Calculated properties

compound	symmetry	case	expt.	theory	remark	mean atomic volume [Å³ per atom]
Al2B2P3N	P3m1, trigonal	-	-	r2SCAN+SOC	-	13.3
RhAl5Ir3	Imm2, orthorhombic	-	-	MACE-MPA-0 (machine-learned potential)	-	14.2
Hf2Ir2Co2InGa	P-4m2, tetragonal	biaxially strained by -2% in the (001) plane	-	PET-OMat-S (machine-learned potential)	-	15.8
Zr2PdZn	Fm-3m, cubic	-	-	PBEsol	-	18.1
Pb7Bi2	P-31m	-	-	PBEsol	-	30.2
In3GaPAs3	P3m1, trigonal	biaxially strained by -1.5% in the (0001) plane	-	MACE-MPA-0+D3(BJ) (machine-learned potential)	-	26.0
vanadium ditelluride (VTe2)	P6_3mc, hexagonal	-	VTe2 (C2/m): volume 24.47 Å³/atom (diffraction)	r2SCAN+rVV10	-	26.5
AlB2-type TaB2	P6/mmm	-	volume 8.93 Å³/atom (diffraction)	SevenNet-0 (machine-learned potential)	-	9.3
MgNi2O3	C2/m, monoclinic	-	-	MACE-MPA-0 (machine-learned potential)	-	9.7
Ag3In4	C2/m, monoclinic	-	-	PBEsol	-	22.7
NbPt4SSe9	P3m1, trigonal	-	-	rev-vdW-DF2	-	21.1
Pt3Pd2In	Fddd, orthorhombic	-	-	PBEsol	-	15.5
CsHgScCl6	P312, trigonal	-	-	SCAN	-	33.8
UNiSb2	P4/nmm, tetragonal	-	-	BEEF-vdW	not the ground state	22.3
Ni3In2Te2	C2/m, monoclinic	biaxially strained by +1% in the (100) plane	-	r2SCAN	-	19.6
Hf2W	C2/m	-	-	PET-OMat-S (machine-learned potential)	-	19.9